DFT results

Calculations on an As_Si center (next to 1 Co and 3 Ni) in trigonal Co₂NiSi₆ (P3̄m1, No. 164) (As doping level: 16.7%) with DFT-r2SCAN yield a DOS near EF (about ±0.4 eV) of 0.246 states/eV per atom. Experimentally, HfSiSe (P4/nmm) has a volume of 18.27 Å³/atom (diffraction). With DFT-PBE, we obtain for tetragonal hafnium silicon selenide (P4/nmm, No. 129) a V/N of 19.4 Å³/atom. Calculations on a (0001)-oriented surface of rhombohedral LiFe₆Ge₄ (R3̄m, No. 166) (19.1 Å slab) with DFT-PBEsol yield a DOS near EF (about ±0.2 eV) of 0.755 states/eV per atom and a largest on-site spin moment of 1.943 Bohr magnetons. With TPSS, we obtain for a (010)-oriented surface of monoclinic MgZn₃S₃Se (Cm, No. 8) (5.8 Å slab) a computed minimum vertical band gap of 2.994 eV. Calculations on Ti2NbSnS8 (P-1) with rev-vdW-DF2 yield a mixing enthalpy with respect to C2/m TiSnS₄ and C2/m TiNbS₄ of 26.11 meV per atom. With PBE+D3, we obtain for rhombohedral SnGe (R3̄m, No. 166) (remark: doubtful: it includes the strain energy of another functional's geometry) an E_f of 0.03 eV/atom. In experiments on bulk SiO2 (P42/mnm), the optical gap is 8.75 eV (single crystal, 290 K, optical absorption threshold). Calculations on a (110)-oriented surface of orthorhombic silicon dioxide (C222₁, No. 20) (4.4 Å slab) with GLLB-SC yield a computed minimum vertical band gap of 10.14 eV. Calculations on a (112̄0)-oriented surface of alpha-lithium metaaluminate (R3̄m, No. 166) (5.6 Å slab) with DFT-r2SCAN yield a computed minimum vertical band gap of 4.224 eV. Experiment gives ZnO (P63mc) a volume of 11.80 Å³/atom (diffraction). Calculations on rock-salt ZnO (Fm-3m) with DFT (LDA) yield a V/N of 9.4 Å³/atom. In the lab, undoped HfSiO4 (amorphous) shows a band gap of 6.0 eV. With HSE06@PBE, we obtain for a Si_Hf⁰ center in cubic hafnium orthosilicate (F4̄3m, No. 216) (24-site supercell) a computed largest energy gap near the Fermi level of 6.141 eV and a computed energy separation between the highest filled and lowest empty states of 6.141 eV. Calculations on a Hᵢ⁰ center in rhombohedral Sc₂PbSnO₆ (R3, No. 146) (30-atom supercell, elemental reference states) with DFT-r2SCAN (remark: doubtful: it includes the strain energy of another functional's geometry) yield a formation enthalpy of 1.48 eV. With DFT-PBEsol, we obtain for rhombohedral GaAl₄As₃Sb₂ (R3m, No. 160) an a-axis length of 4.153 angstrom, a c-axis lattice parameter of 50.97 angstrom, a D_calc of 4.227 g/cm³, a nearest-neighbor distance averaged over all atoms of 2.510 angstrom and a minimum atomic pair distance r_min of 2.462 angstrom. With DFT (LDA), we obtain for a (001)-oriented surface of bridgmanite (magnesium metasilicate) (9.5 Å slab) an electron affinity χ of 3.40 eV. Calculations on the (11-20) surface of InAlPSb (R3m) (4.2 Å film) with RPBE yield an ionization energy of 5.12 eV. With DFT-PBEsol, we obtain for the (010) surface of MgZnO2 (C2/m) (4.5 Å film) an electron affinity χ of 4.28 eV. With HSE06@PBE, we obtain for a (100)-oriented surface of tetragonal CsRbSe (P4/nmm, No. 129) (8.6 Å slab) a computed Eg of 2.25 eV. Calculations on a (100)-oriented surface of tetragonal KNi₂Se₂ (I4/mmm, No. 139) (5.8 Å slab) with DFT-r2SCAN yield a DOS near EF (about ±0.2 eV) of 1.058 states/eV per atom. Calculations on a (112̄0)-oriented surface of hexagonal ZrWN₂ (P6̄m2, No. 187) (3.7 Å slab) with DFT-r2SCAN yield a DOS near EF (about ±0.2 eV) of 0.438 states/eV per atom. With DFT (LDA), we obtain for tetragonal CoAgAl₂ (P4/mmm, No. 123) a total magnetic moment per atom of 0.11 μ_B/atom. Calculations on the (11-20) surface of CdHgSSe (P3m1) (8.6 Å film) with PET-OMAD-S (machine-learned potential) yield a surface energy of 0.24 J/m2. With DFT-PBE, we obtain for the (100) surface of LiCuIn4 (I422) (13.5 Å film) (remark: doubtful) a DOS near EF (about ±0.2 eV) of 0.412 states/eV per atom. With HSE06@PBE, we obtain for trigonal ZrSnS₄ (P3̄m1, No. 164) a computed largest energy gap near the Fermi level of 1.771 eV and a computed energy separation between the highest filled and lowest empty states of 1.771 eV. With DFT-PBEsol, we obtain for tetragonal Pb₂SeTe (P4/mmm, No. 123) a V/N of 31.0 Å³/atom. As measured, Si3N4 (amorphous) has an electron affinity of 2.1 eV. With PBE0@PBE, we obtain for the (0001) surface of beta-Si3N4 (P63/m) (5.8 Å film) an electron affinity χ of 3.00 eV.